Computed values

PET-OMat-S (machine-learned potential) gives ScPtCuSn (space group F-43m, cubic) a volume per atom of 17.3 A^3/atom.
r2SCAN-L gives Pd3GeSe5 (space group R3, rhombohedral) a volume per atom of 20.6 A^3/atom.
MACE-MPA-0 (machine-learned potential) predicts that La3Ag2NiGa2Sn (space group Imm2, orthorhombic) has a volume per atom of 23.5 A^3/atom.
rVV10 predicts that TiZrVTe6 (space group Cm) (-0.8% biaxial strain in the (001) plane) has a volume per atom of 28.4 A^3/atom.
DFT (PBEsol) gives PtPdSi (space group Pnma, orthorhombic) a volume per atom of 14.3 A^3/atom.
PET-OMAD-S+D3(BJ) (machine-learned potential) predicts that silicon(IV) oxide (space group I41/amd, tetragonal) has a volume per atom of 8.5 A^3/atom. In the lab, SiO2 (P3121) shows a volume of 12.56 Å³/atom (diffraction).
HSE06 hybrid DFT predicts that GaInPAs (space group Pmm2, orthorhombic) (P = 1 GPa) has a volume per atom of 23.8 A^3/atom.
HSE06 hybrid DFT predicts that In2AlP2As (space group P3m1, trigonal) (under biaxial strain of +0.8% in the (0001) plane) has a volume per atom of 25.0 A^3/atom.
r2SCAN meta-GGA predicts that Sr3CdO4 (space group Pm-3m, cubic) has a volume per atom of 16.1 A^3/atom.
Stillinger-Weber (force field) gives Zn3SSeTe (space group Imm2, orthorhombic) (+1.5% [010] uniaxial strain) a volume per atom of 24.0 A^3/atom.
PET-OMAD-S (machine-learned potential) predicts that Nb2WMo4 (space group Fmm2) (+2.4% uniaxial strain along [010]) has a volume per atom of 16.1 A^3/atom.
M06-SX gives Rb2NaFeBr6 (space group Fm-3m, cubic) (remark: not the ground state) a volume per atom of 31.5 A^3/atom.
SOGGA gives Cu2InGa4 (space group C2/m, monoclinic) (under biaxial strain of -1.5% in the (100) plane) a volume per atom of 16.4 A^3/atom.
PET-MAD-S 1.6 (machine-learned potential) predicts that NaSr3Pd (space group I4mm, tetragonal) has a volume per atom of 42.9 A^3/atom.
PET-MAD-S 1.6 (machine-learned potential) gives Ag2AlGaSe4 (space group I-4, tetragonal) (under biaxial strain of +1.6% in the (001) plane) a volume per atom of 24.9 A^3/atom.
DFT (PBEsol) predicts that Ni2Pd2Au3In2 (space group P-1) (P-1 order with 43% unlike pairs) has a volume per atom of 15.5 A^3/atom.